Calculated properties

Within HSE06@PBE, Pb$_2$In$_2$O$_5$ (Ima2, #46) is found to have a theoretical band gap of 2.37 eV. Within CHGNet 0.3.0 (machine-learned potential), Heusler LiAg$_2$In (Fm$\bar{3}$m, #225) (+2% uniaxial strain along [111]) is found to have a volume of 18.5 Å³/atom. When unstrained LiAg2In (Fm-3m) is measured, the volume is 17.72 Å³/atom (diffraction). Within DFT-PBEsol, Fe$_4$AsP (P4mm, #99) (+1.2% biaxial strain in the (001) plane) (remark: doubtful) is found to have an energy relative to the unstrained cell of 2.621 meV/atom. Within DFT-PBEsol, Sb$_3$Fe$_2$AlO$_9$ (Cmmm, #65) is found to have a density of 6.715 g/cm³, a mean distance to the nearest neighbour of 1.973 Å, a lattice constant a of 5.343 Å, a lattice constant b of 16.11 Å, a lattice constant c of 3.722 Å and a mean distance from the Sb site to its 12 nearest neighbours of 2.661 Å. Within DFT-PBEsol, AlIn$_3$As$_4$ (P$\bar{4}$3m, #215) (remark: without LO-TO splitting) is found to have a highest zone-center phonon frequency of 325 cm-1. Within MACE-MPA-0 (machine-learned potential), MgAs$_2$O$_6$ (P$\bar{4}$2$_1$m, #113) is found to have a lowest optical phonon at the zone centre (negative if imaginary) of 113.8 cm⁻¹. InGaAlP$_3$ (P3m1, #156) was studied in DFT-PBE, where its formation energy equals -0.40 eV/atom. Within SevenNet-l3i5 (machine-learned potential), ZrSiO$_4$ (zirconium(IV) silicate) (Cmmm, #65) (remark: without LO-TO splitting) is found to have a highest zone-center phonon frequency of 791 cm-1. Measurements on ZrSiO4 (zircon, tetragonal, I41/amd) find a highest zone-centre phonon of 1008 cm⁻¹ (Raman spectroscopy). Within rev-vdW-DF2, Ga$_2$B$_2$N$_3$As (Pmm2, #25) (at 8 GPa) is found to have a mean electron effective mass of 0.42 m_e. delta-tantalum(III) nitride was studied in PET-OMAD-S (machine-learned potential), where its bulk modulus equals 374 GPa. Measurements on TaN (phase not stated) find a bulk modulus of 288 GPa. Cu$_4$HfSnO$_8$ (P2/m, #10) was studied in SevenNet-l3i5 (machine-learned potential), where its volume equals 11.9 Å³/atom. Within DFT-PBEsol, LaTeCl (P4/nmm) (-3.6% uniaxial strain along [110]) (remark: doubtful: two programs disagree under PBEsol) is found to have a hole mass (harmonic mean over directions) of 0.370 m_e. Within DFT (r2SCAN), In2GaYN4 (Pm) (-2% uniaxial strain along [001]) is found to have a hole mass (harmonic mean over directions) of 2.107 m_e, an energy relative to the unstrained cell of 2.841 meV/atom and a uniaxial stress, positive in tension of -2.917 GPa. Ge3Si (R3m) (-2% biaxial strain in the (10-10) plane) was studied in GFN1-xTB (tight binding), where its energy relative to the unstrained cell equals 8.387 meV/atom and its mean in-plane stress, positive in tension equals -2.866 GPa. Within DFT (r2SCAN), K$_2$GaBO$_4$ (F$\bar{4}$3m, #216) is found to have a mean electron effective mass of 0.44 m_e. Ruddlesden–Popper Na$_2$La$_2$Ti$_3$O$_{10}$ (at 8 GPa) was studied in PET-OMat-S (machine-learned potential), where its volume equals 12.0 Å³/atom. Experiment gives Na2La2Ti3O10 (I4/mmm) at ambient pressure a volume of 12.36 Å³/atom (diffraction). Within MACE-MPA-0 (machine-learned potential), LiHg2Si2 (P4/mbm) is found to have a lowest optical phonon at the zone centre (negative if imaginary) of -70.69 cm⁻¹. Within PET-OMat-S (machine-learned potential), Fe$_3$Co$_8$Pd (P2/m, #10) (remark: without LO-TO splitting) is found to have a highest zone-center phonon frequency of 274 cm-1. A sheet of SnBi2Te4 was studied in HSE06@PBE, where its theoretical smallest direct gap equals 1.157 eV. Zn2PF (P-6m2) was studied in DFT (LDA), where its volume equals 15.8 Å³/atom. NaLaTi$_2$O$_6$ (sodium lanthanum titanate) (Fm$\bar{3}$m, #225) was studied in DFT-PBE (remark: without LO-TO splitting), where its highest zone-center phonon frequency equals 838 cm-1. In$_2$O$_3$ (diindium trioxide) (Pbca, #61) (+1.5% shear strain between [100] and [001]) was studied in MACE-MPA-0 (machine-learned potential), where its energy relative to the unstrained cell equals 0.643 meV/atom and its shear stress equals 1.057 GPa. Pt$_3$Ni$_3$Al$_2$ (Pmmm, #47) was studied in DFT-PBE, where its volume equals 13.3 Å³/atom. Within DFT (r2SCAN), Bi$_2$O$_3$ (bismuth sesquioxide) (P4$_2$/mcm, #132) (remark: doubtful: the gap is so narrow that the bands may be crossed or inverted) is found to have a theoretical smallest direct gap of 0.845 eV. In the lab, Bi2O3 (β, tetragonal, P-421c) shows a band gap of 2.58 eV.